Co2BaGe2 [I4/mmm] by r2SCAN -> cell volume per atom 20 Å³ per atom
vanadium monotelluride (VTe) [P4/nmm] by r2SCAN+rVV10 -> cell volume per atom 26 Å³ per atom; vs lab value: VTe (P63/mmc): volume = 20.61 Å³/atom (diffraction)
Cu6BiCs4SbF22 [Pm] by r2SCAN+U -> cell volume per atom 17 Å³ per atom
Zn3O2S [Cc] by r2SCAN+rVV10 -> cell volume per atom 14 Å³ per atom
Ca2Ag2SiO5 [C2] by r2SCAN -> cell volume per atom 15 Å³ per atom
KLiLa5MoTc4O18 [Pc] by HSE06 -> cell volume per atom 13 Å³ per atom
WHf3N6 [Ia-3] by r2SCANh -> cell volume per atom 12 Å³ per atom
Cu2RhTi2Ge2Si2 [P2_12_12_1], treated as non-magnetic by r2SCAN -> cell volume per atom 14 Å³ per atom
VSnInNa3O6 [C2] by r2SCAN+U -> cell volume per atom 12 Å³ per atom